Compound  Space group  System  Theory  Remark  Result  observed
YClBr$_{2}$  C2/m  +2.25% (001) biaxial strain  HSE06+D3  -  softest optical mode frequency at q = 0 (negative if unstable) 36.92 cm-1  -
YNbSe$_{4}$  C2/c  -  r²SCAN  -  ΔH$_{f}$ -1.30 eV atom⁻¹  -
NaLiLaScTe$_{4}$  P2/m  -  HSE06  doubtful: it includes the strain energy of another functional's geometry  ΔE$_{mix}$ vs. P2/m Li$_{2}$LaScTe$_{4}$ and P2/m Na$_{2}$LaScTe$_{4}$ -9.049 meV atom⁻¹  -
Sn$_{2}$GePb$_{5}$  Pm  -  PBEsol  -  mean atomic volume 37.2 Å³ per atom  -
Al$_{4}$InP$_{3}$Se$_{3}$  Pmm2  -  r2SCAN+D3(BJ)-ATM  without LO-TO splitting  highest Γ-point phonon frequency 463 cm-1  -
AlBAs2  P-4m2  -1% biaxial strain in the (100) plane  HSE06  -  calculated min. direct gap 1.157 eV  -
Ti3Pt3Ge2Sn  I-4m2  -  PET-OMAD-S (machine-learned potential)  -  elastic stiffness constant C$_{44}$ 73.38 GPa; Hill-averaged Poisson ratio 0.326; polycrystalline longitudinal sound velocity 4.758 km s⁻¹; polycrystalline shear wave velocity 2.416 km s⁻¹; θ$_{D}$ from elastic constants 307.8 K  -
V$_{2}$Al  Cmcm  +2% (010) biaxial strain  r2SCAN+D3(BJ)-ATM  -  DOS near E$_{F}$ (about ±0.2 eV) 0.886 states/eV per atom; strain-induced change in total energy 6.375 meV atom⁻¹; mean in-plane stress (negative in compression) 3.596 GPa  -
LaNi$_{2}$Si  Pmmn  -  PBEsol  without LO-TO splitting  highest Γ-point phonon frequency 389 cm-1  -
wurtzite CdSe  -  -0.5% (11$\bar{2}$0) biaxial strain  r²SCAN  -  lattice parameter a 4.333 angstrom; lattice parameter c 7.049 angstrom; D$_{calc}$ 5.516 g/cm^3; mean nearest-neighbour distance 2.652 angstrom; distance from selenium to the closest atom in its first coordination shell 2.652 angstrom; maximum first-shell Se–neighbour separation r$_{max}$ 2.658 angstrom  unstrained CdSe (P63mc): density = 5.66 g/cm³; unstrained CdSe (hexagonal, P63mc): a = 4.299, c = 7.01 Å
LaYO$_{4}$  Cm  -  PBEsol  -  softest optical mode frequency at q = 0 (negative if unstable) 118.2 cm-1; mean electronic dielectric constant ε$_{∞}$ 4.427; orientation-averaged phonon thermal conductivity at 300 K 8.087 W/m·K; directionally averaged lattice thermal conductivity at 300 K without isotope scattering 8.089 W/m·K; long-wavelength index of refraction (isotropic average) 2.104  -
BeZn$_{3}$S$_{4}$  R3m  -  r²SCAN  -  lattice parameter a 3.722 angstrom; lattice parameter c 36.59 angstrom; D$_{calc}$ 3.783 g/cm^3; mean nearest-neighbour distance 2.245 angstrom; distance from zinc to the closest atom in its first coordination shell 2.305 angstrom; maximum first-shell Zn–neighbour separation r$_{max}$ 2.328 angstrom  -
L12 Ni3Sn  Pm-3m  -  PET-OMat-S (machine-learned potential)  -  mean atomic volume 12.9 Å³ per atom  volume = 13.03 Å³/atom (diffraction)
NbAu4  I4/m  -0.8% uniaxial strain along [001]  PET-OMat-S (machine-learned potential)  without LO-TO splitting  highest Γ-point phonon frequency 153 cm-1  -
AlB$_{2}$P$_{2}$As  Imm2  -  PBEsol  -  ΔH$_{f}$ -0.16 eV atom⁻¹  -
MgZnGaAl$_{2}$  I4mm  -  PET-OMAD-S (machine-learned potential)  -  arithmetic mean of the Voigt and Reuss shear moduli 24.30 GPa; Hill-averaged Young's modulus 64.64 GPa; elastic stiffness constant C$_{11}$ 90.18 GPa; elastic stiffness constant C$_{12}$ 54.79 GPa; elastic stiffness constant C$_{13}$ 36.81 GPa; elastic stiffness constant C$_{33}$ 137.3 GPa  -